Simulation summary

NiAs-type BaO in P63/mmc, (10-10) surface, 16.2 Å film by mBEEF => calculated energy band gap 1.1 eV; vs measured: bulk BaO (rocksalt, Fm-3m): band gap = 4.0 eV
diindium pentatelluride in C2/m, two-dimensional crystal, layer count 4 by HSE06+D3 => calculated energy band gap 1.4 eV
Ti₅Ru₄Ga in P4/mmm, (110) face, thickness t = 8.7 Å by r2SCAN+SOC => calculated energy band gap 0.0 eV
Ba₈Sr₃CaN₄Bi₄ in I4/mmm by DFT-HSE06 => calculated energy band gap 0.2 eV
double perovskite strontium yttrium tantalate, (010) face, thickness t = 5.9 Å by r2SCAN+D3(BJ)-ATM => calculated energy band gap 3.6 eV; vs measured: bulk Sr2YTaO6 (P21/c): optical gap = 4.7 eV (at room temperature, from the onset of optical absorption)
Rb₂TeCl₂Br₄ in I4/m, (101) face, thickness t = 12.2 Å by r2SCAN+D4 => calculated energy band gap 2.5 eV
Zr5Ru in C2/m, (100) surface, 20.5 Å film by DFT-r2SCAN => calculated energy band gap 0.0 eV
Ag2GeTe3 in Cmc21, (110) surface, 19.8 Å film by DFT-HSE06 => calculated energy band gap 1.0 eV; vs measured: bulk Ag2GeTe3 (phase not stated): band gap = 0.25 eV (thermal gap, transport)
vacancy-ordered double perovskite K2TiCl6 in Fm-3m, (111) surface, 22.5 Å film by DFT-PBEsol => calculated energy band gap 2.1 eV
Rh₅Pt₂ in I4/mmm, (101) face, thickness t = 8.0 Å by DFT-HSE06 => calculated energy band gap 0.0 eV
Sb₃AsS₆ in P2₁/m by optB86b-vdW => calculated energy band gap 0.3 eV
NiAg₂CuIr₃ in Cm by DFT-HSE06 => calculated energy band gap 0.0 eV
TiNb4 in C2/m, (100) surface, 13.4 Å film by optB88-vdW => calculated energy band gap 0.0 eV
TiMoC, (110) thin film, ca. 8 Å thick, outermost titanium exchanged for zirconium by DFT-HSE06 => calculated energy band gap 0.0 eV
PtAg in Pmmn, (010) surface, 4.7 Å film by DFT-HSE06 => calculated energy band gap 0.0 eV
MgZn₄S₃Se₂ in I-4m2 by N12 => calculated energy band gap 2.1 eV
NaBa₃SrTa₃O₁₂ in R-3m by B3PW91 => calculated energy band gap 4.9 eV
WSTe in F-43m, (001) face, thickness t = 15.2 Å by HSE12s => calculated energy band gap 0.0 eV
ScNbFeGe₂ in C2/m by PBEsol+DMFT => calculated energy band gap 0.0 eV
LaLuO2Te in I4mm by TM => calculated energy band gap 1.5 eV
PdCu4 in C2/m, (010) surface, 5.5 Å film by r2SCAN+rVV10 => calculated energy band gap 0.0 eV
LaFI₂ in P6₃/mmc, two-dimensional crystal, layer count 4 by TPSS => calculated energy band gap 2.7 eV
W₃Mo₂S₁₀ in Cm by HSE06+D3(BJ) => calculated energy band gap 1.5 eV
FeCo₄Ge, (100) thin film, about 15 Å thick, orientation given in the ordered crystal's axes, with platinum in place of the outermost cobalt by HISS => calculated energy band gap 0.0 eV
TiSiGe in Fdd2, (010) surface, 8.6 Å film by DFT-r2SCAN => calculated energy band gap 0.0 eV
V₂Se in P4/nmm, two-dimensional crystal, layer count 3 by r2SCAN+D3(BJ) => calculated energy band gap 0.0 eV
Cd₂AlGaAs₂S₂ in Pm by B1WC => calculated energy band gap 1.7 eV
Y₅PtZn₄ in P4/mmm, (110) face, thickness t = 10.0 Å by HSEsol => calculated energy band gap 0.0 eV
CaSc₄Zn₅ in P4/mmm, (101) face, thickness t = 9.9 Å by WC => calculated energy band gap 0.0 eV
K₂PdF₃Br in Amm2, (010) face, thickness t = 14.8 Å by DFT-HSE06 => calculated energy band gap 2.5 eV
Sr₂Sb₂Te in I4/mmm, (100) face, thickness t = 8.6 Å by DFT-HSE06 => calculated energy band gap 0.9 eV
Ta₂RuNiSi₂ in R3m by DFT-HSE06 => calculated energy band gap 1.3 eV